Calculated properties

* Ga3SiCN3 (space group Pm): HSE06+D3 calculated bandgap 4.03 eV
* Cu2AlBSe4 (space group I-4): r2SCAN+rVV10 calculated bandgap 1.86 eV
* AgGaTeS (space group Cc): r2SCANh calculated bandgap 1.66 eV
* TaMgLaCaO6 (space group Pc): DFT-HSE06 calculated bandgap 5.89 eV
* wolframite InTaO4 (space group P2/c): DD-r2SCANH with spin-orbit coupling calculated bandgap 6.22 eV
* gamma-In2Se3: DFT-HSE06 calculated bandgap 1.95 eV [expt.: band gap = 1.81 eV (γ)]
* CuSrSF (space group P4/nmm): DFT-HSE06 calculated bandgap 2.96 eV [expt.: band gap = 3.1 eV]
* MgBi2Te4 (space group R-3m): vdW-DF3-opt2 calculated bandgap 0.52 eV